Simulation summary

Calculations on tetragonal BaNi2As2 (I4/mmm) with PBEsol yield a total DOS at the Fermi energy of 0.780 states/eV per atom.

With PBE+D3(BJ), we obtain for Na3CuI4 (R-3m) an E$_{form}$ of -1.23 eV/atom.

With PBE, we obtain for MnAuAl$_{4}$ (I422) (+1.5% uniaxial strain along [001], other dimensions held) a D(E) averaged from about 0.2 eV below to about 0.2 eV above E$_{F}$ of 0.419 states/eV per atom, a DOS spin polarization near E$_{F}$ of 9.87 %, a maximum site-projected spin moment of 2.161 Bohr magnetons and a uniaxial stress (tension positive) of 2.179 GPa.

Calculations on Rb2Ba3Sr3 (R3m) with AM05 yield a volume per atom of 56.8 Å³/atom.

Calculations on a 2D sheet of In$_{2}$SeS with MS2 (remark: doubtful) yield an ionization potential (IP) of 6.25 eV.

With MACE-MPA-0 (machine-learned potential), we obtain for PdGeO$_{2}$ (R$\bar{3}$m) (+1.2% biaxial strain in the (0001) plane) an E(ε) − E(0) of 1.661 meV/atom and a ⟨σ$_{∥}$⟩ (tension positive) of 1.779 GPa.

In experiments on Fe (α, Im-3m), the bulk modulus is 172 GPa (293 K). With optB86b-vdW, we obtain for Fe (Fm$\bar{3}$m) (remark: doubtful) a B$_{0}$ of 303 GPa.

Calculations on a 2D sheet of Hf$_{2}$Zr$_{2}$Se$_{3}$S$_{5}$ (-1.5% biaxial strain in its plane) with PET-OMAD-S (machine-learned potential) yield an E(ε) − E(0) of 4.402 meV/atom and an avg. in-plane σ$_{2D}$ (tension > 0) of -1.253 N/m.

With LDA, we obtain for ZrSiC$_{2}$ (P3m1) an average electron effective mass of 0.72 m₀.

Calculations on Zr$_{4}$CoCu (I422) with MACE-MPA-0 (machine-learned potential) yield a volume per atom of 18.8 Å³/atom.

As measured, YAlO3 (perovskite, Pnma) has a formation enthalpy of -1813.4 kJ/mol (298 K). With MS2, we obtain for hexagonal YAlO$_{3}$ (P6$_{3}$/mmc) (remark: doubtful: it includes the strain energy of another functional's geometry) an E$_{form}$ of -3.33 eV/atom.

As measured, CrN (Fm-3m) has an ordered moment of 2.4 μB (for Cr, in the orthorhombic phase below the Néel point, by neutron diffraction). Calculations on rock salt CrN (Fm$\bar{3}$m) with PBE (remark: not the ground state) yield a D(E) averaged from about 0.2 eV below to about 0.2 eV above E$_{F}$ of 1.179 states/eV per atom, a ⟨v$_{F}$⟩ of 2.149 10⁵ m/s, a DOS spin polarization near E$_{F}$ of 71.88 % and a maximum site-projected spin moment of 2.122 Bohr magnetons.

Calculations on Sn$_{3}$ZnO$_{4}$ (C2/m) with rev-vdW-DF2 yield a mean Zn-site bond distance (CN = 2) of 2.102 angstrom.

When Lu2Si2O7 (C2/m) is measured, the volume is 12.51 Å³/atom (293 K, diffraction). With PBEsol, we obtain for β-Lu$_{2}$Si$_{2}$O$_{7}$ a volume per atom of 12.6 Å³/atom.

With PET-OMat-S (machine-learned potential), we obtain for MoGeSi (I4mm) (+0.75% biaxial strain in the (001) plane) a volume per atom of 14.6 Å³/atom.

Calculations on KO$_{3}$Cl (Pnma) (+4.5% shear strain between [001] and [100]) with r2SCAN (remark: doubtful) yield an average electron effective mass of 3.61 m₀.

With PBEsol, we obtain for NaH (Fm-3m) (+1.2% uniaxial strain along [001]) a static dielectric constant κ of 9.6.

In the lab, Ti (P63/mmc) at ambient pressure shows a volume of 17.66 Å³/atom (diffraction). Calculations on ω-Ti (at 2 GPa) with PET-OMAD-S (machine-learned potential) yield a volume per atom of 16.2 Å³/atom.

Calculations on Ga$_{2}$Al$_{2}$PAs$_{3}$ (P$\bar{4}$m2) (-1% biaxial strain in the (001) plane) with r2SCAN yield a volume per atom of 22.0 Å³/atom.

Calculations on InGa2P3 (P3m1) with r²SCAN0 yield a theoretical lowest direct bandgap of 2.856 eV.

Calculations on Zn2AsI (P3m1) with PBEsol yield a D(E) averaged from about 0.2 eV below to about 0.2 eV above E$_{F}$ of 0.153 states/eV per atom and a ⟨v$_{F}$⟩ of 5.070 10⁵ m/s.

With PET-OMAD-S (machine-learned potential), we obtain for Pt2Pd2GeSi3 (Pm) a minimum optical phonon frequency ω$_{min}$ at the Γ point (imaginary modes negative) of 60.28 1/cm.

With PET-OMat-S (machine-learned potential), we obtain for NiPtAg$_{2}$Ru$_{4}$ (P4/mmm) an E$_{form}$ of 0.62 eV/atom.

Calculations on CdZnSeTe (P3m1) with PET-OMat-S (machine-learned potential) yield a volume per atom of 29.7 Å³/atom.

Calculations on TeMoO$_{6}$ (P4/mmm) with PBEsol (remark: doubtful) yield a D(E) averaged from about 0.2 eV below to about 0.2 eV above E$_{F}$ of 0.054 states/eV per atom.

In the lab, Bi2Te3 (R-3m) shows a volume of 33.95 Å³/atom (diffraction). Calculations on Bi2Te3 (R-3m) with PBE+D3(BJ) yield a volume per atom of 33.6 Å³/atom.

With PBE, we obtain for MgCo6Ge3Si3 (P-6m2) (at 1.5 GPa) a D(E) averaged from about 0.4 eV below to about 0.4 eV above E$_{F}$ of 0.528 states/eV per atom.

With PBEsol0, we obtain for Ga3PSb2 (P3m1) (at 1.5 GPa) (remark: doubtful: the step to a band edge, which was taken from another method's bands, may not hold here) a theoretical E$_{gap}$ of 0.27 eV.

With MACE-MPA-0 (machine-learned potential), we obtain for Ga$_{2}$PN (Ima2) (Ima2 order) an energy difference ΔE with respect to the P$\bar{4}$m2 ordered configuration of 8.889 meV/atom.

Calculations on In3SbP2 (I-4m2) (-1.5% biaxial strain in the (110) plane) with LDA+SOC yield a volume per atom of 27.1 Å³/atom.

With GFN1-xTB (tight binding), we obtain for Ti$_{2}$Pt$_{2}$SSe$_{7}$ (P3m1) (remark: doubtful: it relaxed to a cell whose proportions differ from the given one's by over 8%) a D(E) averaged from about 0.4 eV below to about 0.4 eV above E$_{F}$ of 0.887 states/eV per atom.

Calculations on In$_{4}$As$_{3}$Sb (Pc) with r2SCAN (remark: doubtful: it includes the strain energy of another functional's geometry) yield an E$_{form}$ of -0.34 eV/atom.